{"formula": "K₃MoI₆", "sg": "Fm3̄m, #225", "xc": "GGA-PBE", "harmonic average of the effective mass of holes over crystal directions [m_0]": 2.178, "largest on-site spin moment [Bohr magnetons]": 2.255}
{"formula": "half-Heusler ZrCoSb", "xc": "GGA-PBE", "harmonic average of the effective mass of holes over crystal directions [m_0]": 1.249}
{"formula": "Al6P2As3Sb", "sg": "Cm", "case": "+0.8% uniaxial strain along [001]", "xc": "GGA-PBE", "harmonic average of the effective mass of holes over crystal directions [m_0]": 0.287, "total energy per atom referenced to zero strain [meV per atom]": 0.608, "uniaxial stress (+ tensile, − compressive) [GPa]": 1.033}
{"formula": "In₅ScN₆", "sg": "Cm, #8", "xc": "GGA-PBEsol", "harmonic average of the effective mass of holes over crystal directions [m_0]": 0.205}
{"formula": "YScB2O6", "sg": "R-3", "case": "+3% biaxial strain in the (0001) plane, other dimensions held", "xc": "GGA-PBE", "harmonic average of the effective mass of holes over crystal directions [m_0]": 1.774, "total energy per atom referenced to zero strain [meV per atom]": 22.71, "mean in-plane stress σ∥ (positive = tensile) [GPa]": 10.62}
{"formula": "MgGeO3", "sg": "R32", "case": "+2.4% biaxial strain in the (0001) plane", "xc": "GGA-PBEsol", "remark": "doubtful", "harmonic average of the effective mass of holes over crystal directions [m_0]": 2.250}
{"formula": "GeHf₂O₆", "sg": "C222, #21", "case": "at p = 2 GPa", "xc": "GGA-PBE", "remark": "doubtful", "harmonic average of the effective mass of holes over crystal directions [m_0]": 2.927}
{"formula": "ordered Ge₀.₃Si₀.₇", "sg": "Cm, #8", "case": "ε_[100] = +2.4%, uniaxial", "xc": "GGA-PBE", "harmonic average of the effective mass of holes over crystal directions [m_0]": 0.174, "total energy per atom referenced to zero strain [meV per atom]": 5.520, "uniaxial stress (+ tensile, − compressive) [GPa]": 3.446}
{"formula": "Pb₂HfSnO₆", "sg": "P4/mmm, #123", "case": "at p = 15 GPa", "xc": "revTPSS", "harmonic average of the effective mass of holes over crystal directions [m_0]": 0.445}
{"formula": "Ba₂TiSnO₆", "sg": "Amm2, #38", "case": "ε_[001] = +1.6%, uniaxial", "xc": "GGA-PBEsol", "remark": "doubtful", "harmonic average of the effective mass of holes over crystal directions [m_0]": 1.093}
{"formula": "YGa₂BN₄", "sg": "P3m1, #156", "case": "using the ScGa₂BN₄ cell parameters", "xc": "r²SCAN", "harmonic average of the effective mass of holes over crystal directions [m_0]": 0.685}
{"formula": "delafossite CuAlO₂", "sg": "R3̄m, #166", "case": "+1.6% (0001) biaxial strain", "xc": "GGA-PBEsol", "remark": "doubtful", "harmonic average of the effective mass of holes over crystal directions [m_0]": 2.789, "experiment": "unstrained CuAlO2 (delafossite 3R, R-3m): hole mass = 0.6 m_e (single crystal, in the basal plane, 300 K, ARPES)"}
{"formula": "KLaTi₂O₆", "sg": "Amm2, #38", "xc": "GGA-PBE", "remark": "doubtful", "harmonic average of the effective mass of holes over crystal directions [m_0]": 1.293}
{"formula": "ordered Sn₀.₅Si₀.₅O₂", "sg": "P2₁, #4", "case": "ε_[100] = +1.2%, uniaxial", "xc": "GGA-PBEsol", "harmonic average of the effective mass of holes over crystal directions [m_0]": 4.510, "total energy per atom referenced to zero strain [meV per atom]": 0.019, "uniaxial stress (+ tensile, − compressive) [GPa]": 0.331}
{"formula": "InAl2GaS6", "sg": "R3", "case": "+2.4% biaxial strain in the (11-20) plane", "xc": "revPBE", "harmonic average of the effective mass of holes over crystal directions [m_0]": 0.629}
{"formula": "double perovskite Cs₂NaInCl₆", "case": "-0.8% (001) biaxial strain", "xc": "GGA-PBE", "remark": "doubtful", "harmonic average of the effective mass of holes over crystal directions [m_0]": 1.609}
{"formula": "Zr₂TiSiO₈", "sg": "Cmmm, #65", "xc": "GGA-PBE", "harmonic average of the effective mass of holes over crystal directions [m_0]": 1.980, "Voigt–Reuss–Hill shear modulus [GPa]": 109.5, "polycrystalline Young's modulus (Hill) [GPa]": 280.9}
{"formula": "rhombohedral WS₂", "case": "-1.5% (0001) biaxial strain", "xc": "PBEsol+D3(BJ)", "harmonic average of the effective mass of holes over crystal directions [m_0]": 0.603, "total energy per atom referenced to zero strain [meV per atom]": 7.766, "mean in-plane stress σ∥ (positive = tensile) [GPa]": -5.166, "experiment": "WS2 (single layer, P63/mmc): hole mass = 0.4 m_e (monolayer, film, 110 K, ARPES)"}
{"formula": "theta-Al₂O₃", "sg": "C2/m, #12", "xc": "GGA-PBEsol", "harmonic average of the effective mass of holes over crystal directions [m_0]": 3.836}
{"formula": "K2PtF6", "sg": "P-3m1", "xc": "optB88-vdW", "remark": "doubtful", "harmonic average of the effective mass of holes over crystal directions [m_0]": 5.138}
{"formula": "WSeTe", "sg": "P6̄m2, #187", "xc": "LDA", "remark": "doubtful", "harmonic average of the effective mass of holes over crystal directions [m_0]": 0.595}
{"formula": "ordered Hg₀.₅Cd₀.₅CO₃", "sg": "R3̄, #148", "case": "+4.5% (0001) biaxial strain, out-of-plane dimension fixed", "xc": "GGA-PBE", "harmonic average of the effective mass of holes over crystal directions [m_0]": 2.032, "total energy per atom referenced to zero strain [meV per atom]": 29.85, "mean in-plane stress σ∥ (positive = tensile) [GPa]": 7.943}
{"formula": "SiPSe₃", "sg": "P2₁/c, #14", "xc": "GGA-PBEsol", "harmonic average of the effective mass of holes over crystal directions [m_0]": 1.424}
{"formula": "InAlO₃", "sg": "P6₃/mmc, #194", "case": "+2% (101̄0) biaxial strain", "xc": "LDA", "remark": "doubtful", "harmonic average of the effective mass of holes over crystal directions [m_0]": 1.528}